NaLiTa₂O₄ [P3̄m1] by GGA-PBE => C13 47.53 GPa, C33 249.0 GPa, C44 62.24 GPa, Voigt-Reuss-Hill Poisson ratio ν_VRH 0.231, longitudinal sound speed in the polycrystalline material 5.727 km s⁻¹, transverse acoustic velocity v_T in polycrystalline form 3.386 km s⁻¹
BaAlSi [P6̄m2] by r²SCAN => C13 21.64 GPa, C33 81.20 GPa, C44 37.63 GPa, Voigt-Reuss-Hill Poisson ratio ν_VRH 0.189, longitudinal sound speed in the polycrystalline material 5.253 km s⁻¹, transverse acoustic velocity v_T in polycrystalline form 3.253 km s⁻¹
ordered Nb₀.₅Ta₀.₅Si [P4/mmm], using the HfTaSi₂ cell parameters by GGA-PBEsol => C13 38.65 GPa, C33 329.1 GPa, C44 30.03 GPa, Voigt-Reuss-Hill Poisson ratio ν_VRH 0.306, longitudinal sound speed in the polycrystalline material 5.214 km s⁻¹, transverse acoustic velocity v_T in polycrystalline form 2.756 km s⁻¹
ordered Sc₀.₅In₀.₅N [R3̄m] by GGA-PBEsol => C13 102.3 GPa, C33 358.9 GPa, C44 86.00 GPa, Voigt-Reuss-Hill Poisson ratio ν_VRH 0.263, longitudinal sound speed in the polycrystalline material 7.230 km s⁻¹, transverse acoustic velocity v_T in polycrystalline form 4.099 km s⁻¹
MgCdHgTe₃ [P3m1] by LDA => C13 32.40 GPa, C33 66.21 GPa, C44 10.42 GPa, Voigt-Reuss-Hill Poisson ratio ν_VRH 0.371, longitudinal sound speed in the polycrystalline material 3.232 km s⁻¹, transverse acoustic velocity v_T in polycrystalline form 1.465 km s⁻¹
ordered Hg₀.₅Zn₀.₅S [P6₃mc] by GGA-PBE => C13 39.24 GPa, C33 111.1 GPa, C44 19.97 GPa, Voigt-Reuss-Hill Poisson ratio ν_VRH 0.332, longitudinal sound speed in the polycrystalline material 3.846 km s⁻¹, transverse acoustic velocity v_T in polycrystalline form 1.928 km s⁻¹
hcp Sc by GGA-PBEsol => C13 29.74 GPa, C33 106.1 GPa, C44 32.36 GPa, Voigt-Reuss-Hill Poisson ratio ν_VRH 0.250, longitudinal sound speed in the polycrystalline material 5.720 km s⁻¹, transverse acoustic velocity v_T in polycrystalline form 3.302 km s⁻¹; vs measured: C13 29.4 GPa (hcp, single crystal, 298 K), C33 106.9 GPa (α, hcp, 300 K), C44 27.7 GPa (hcp, single crystal, 298 K), Poisson's ratio 0.279 (polycrystal, 295 K), longitudinal speed of sound 5.57 km/s (polycrystal, transducer transit time), transverse speed of sound 3.07 km/s
Li₂TaNbO₆ [R3̄] by GGA-PBEsol => C13 104.8 GPa, C33 285.3 GPa, C44 111.3 GPa, Voigt-Reuss-Hill Poisson ratio ν_VRH 0.227, longitudinal sound speed in the polycrystalline material 6.833 km s⁻¹, transverse acoustic velocity v_T in polycrystalline form 4.062 km s⁻¹
CdBeSSe [P3m1] by GGA-PBE => C13 37.15 GPa, C33 149.1 GPa, C44 22.89 GPa, Voigt-Reuss-Hill Poisson ratio ν_VRH 0.322, longitudinal sound speed in the polycrystalline material 4.405 km s⁻¹, transverse acoustic velocity v_T in polycrystalline form 2.257 km s⁻¹
ordered AlP₀.₂₅As₀.₇₅ [I4̄2m] by GGA-PBE => C13 51.97 GPa, C33 108.9 GPa, C44 53.42 GPa, Voigt-Reuss-Hill Poisson ratio ν_VRH 0.255, empirically predicted hardness H_V 6.271 GPa, longitudinal sound speed in the polycrystalline material 6.182 km s⁻¹
ZnHgSTe [P4/mmm] by GGA-PBEsol => C13 49.81 GPa, C33 126.7 GPa, C44 24.82 GPa
ordered Sc₀.₆In₀.₄N [I4/mmm] by GGA-PBE => C13 119.1 GPa, C33 291.2 GPa, C44 133.8 GPa, Voigt-Reuss-Hill Poisson ratio ν_VRH 0.231, longitudinal sound speed in the polycrystalline material 7.569 km s⁻¹, transverse acoustic velocity v_T in polycrystalline form 4.476 km s⁻¹
alpha-Hf by r²SCAN => C13 67.55 GPa, C33 208.7 GPa, C44 64.23 GPa, Voigt-Reuss-Hill Poisson ratio ν_VRH 0.262, longitudinal sound speed in the polycrystalline material 3.861 km s⁻¹, transverse acoustic velocity v_T in polycrystalline form 2.192 km s⁻¹; vs measured: C13 66.1 GPa (single crystal, 298 K), C33 203.5 GPa (hcp, single crystal, 73 K, contains 4.1 mass% Zr), C44 55.7 GPa (single crystal, 300 K), Poisson's ratio 0.26 (hcp), longitudinal speed of sound 3.86 km/s (ultrasonic), transverse speed of sound 2000 m/s (hcp)
chalcopyrite ZnSiP₂ by GGA-PBE => C13 60.94 GPa, C33 133.1 GPa, C44 69.65 GPa, Voigt-Reuss-Hill Poisson ratio ν_VRH 0.236, longitudinal sound speed in the polycrystalline material 6.843 km s⁻¹, transverse acoustic velocity v_T in polycrystalline form 4.021 km s⁻¹
InGaAlP3 [P3m1] by GGA-PBEsol => C13 41.87 GPa, C33 154.0 GPa, C44 36.15 GPa
PdAl [R3̄m], using the AuAl cell parameters by r²SCAN => C13 61.50 GPa, C33 205.3 GPa, C44 36.99 GPa, Voigt-Reuss-Hill Poisson ratio ν_VRH 0.331, longitudinal sound speed in the polycrystalline material 4.077 km s⁻¹, transverse acoustic velocity v_T in polycrystalline form 2.048 km s⁻¹
ordered In₀.₂₅Ga₀.₇₅S [P3m1] by PBE+D3(BJ) => C13 11.98 GPa, C33 37.18 GPa, C44 10.71 GPa, Voigt-Reuss-Hill Poisson ratio ν_VRH 0.249
hcp Al [P6₃/mmc] by GGA-PBE => C13 53.35 GPa, C33 107.4 GPa, C44 10.05 GPa, Voigt-Reuss-Hill Poisson ratio ν_VRH 0.379, longitudinal sound speed in the polycrystalline material 6.217 km s⁻¹, transverse acoustic velocity v_T in polycrystalline form 2.748 km s⁻¹; vs measured: Al (Fm-3m): longitudinal speed of sound 6420 m/s (298 K, rolled); Al (fcc, Fm-3m): Poisson's ratio 0.345, transverse speed of sound 3100 m/s (293 K)
RbMgScN2 [P-4m2] by GGA-PBE => C13 9.77 GPa, C33 66.77 GPa, C44 1.63 GPa, Voigt-Reuss-Hill Poisson ratio ν_VRH 0.322
In₂Te₅ [I4/m] by GGA-PBE => C13 5.66 GPa, C33 43.41 GPa, C44 8.03 GPa, Voigt-Reuss-Hill Poisson ratio ν_VRH 0.151, longitudinal sound speed in the polycrystalline material 2.155 km s⁻¹, transverse acoustic velocity v_T in polycrystalline form 1.382 km s⁻¹
Al₃P₂As [P3m1] by GGA-PBE => C13 37.30 GPa, C33 159.5 GPa, C44 35.40 GPa
InBPSb [R3m] by PBE+D3(BJ) => C13 35.24 GPa, C33 183.5 GPa, C44 36.83 GPa, Voigt-Reuss-Hill Poisson ratio ν_VRH 0.245, empirically predicted hardness H_V 6.959 GPa, longitudinal sound speed in the polycrystalline material 5.092 km s⁻¹
ScAl₂GaO₆ [R3] by GGA-PBEsol => C13 123.0 GPa, C33 344.4 GPa, C44 102.7 GPa, Voigt-Reuss-Hill Poisson ratio ν_VRH 0.289, longitudinal sound speed in the polycrystalline material 8.837 km s⁻¹, transverse acoustic velocity v_T in polycrystalline form 4.816 km s⁻¹
MgAl₂HfO₆ [P4/mmm] by GGA-PBE => C13 114.7 GPa, C33 349.9 GPa, C44 96.10 GPa, Voigt-Reuss-Hill Poisson ratio ν_VRH 0.259, longitudinal sound speed in the polycrystalline material 7.644 km s⁻¹, transverse acoustic velocity v_T in polycrystalline form 4.357 km s⁻¹
wurtzite AlSb by AM05 => C13 25.68 GPa, C33 108.1 GPa, C44 23.19 GPa
Sc2Ge2Te5 [P-3m1] by rVV10 => C13 20.48 GPa, C33 54.94 GPa, C44 16.94 GPa, Voigt-Reuss-Hill Poisson ratio ν_VRH 0.258
HfSnSi₂O₈ [I4̄m2] by GGA-PBE => C13 137.5 GPa, C33 431.6 GPa, C44 90.41 GPa
ordered In₀.₅Ga₀.₅S [P3̄m1] by PBE+D3(BJ) => C13 11.16 GPa, C33 38.27 GPa, C44 9.79 GPa, Voigt-Reuss-Hill Poisson ratio ν_VRH 0.255
BeCdZnSe₃ [P3m1] by GGA-PBEsol => C13 40.99 GPa, C33 129.1 GPa, C44 21.87 GPa, Voigt-Reuss-Hill Poisson ratio ν_VRH 0.321, longitudinal sound speed in the polycrystalline material 4.273 km s⁻¹, transverse acoustic velocity v_T in polycrystalline form 2.193 km s⁻¹
Lu₄Ti₃O₁₂ [R3̄] by GGA-PBE => C13 99.30 GPa, C33 171.7 GPa, C44 101.8 GPa
YAl₄N₅ [I4/mmm] by GGA-PBEsol => C13 135.4 GPa, C33 414.1 GPa, C44 178.2 GPa, Voigt-Reuss-Hill Poisson ratio ν_VRH 0.204, longitudinal sound speed in the polycrystalline material 9.661 km s⁻¹, transverse acoustic velocity v_T in polycrystalline form 5.892 km s⁻¹
ordered Sn₀.₂Si₀.₈C [P3m1] by GGA-PBE => C13 55.47 GPa, C33 476.4 GPa, C44 124.4 GPa, Voigt-Reuss-Hill Poisson ratio ν_VRH 0.186, empirically predicted hardness H_V 22.59 GPa, longitudinal sound speed in the polycrystalline material 9.665 km s⁻¹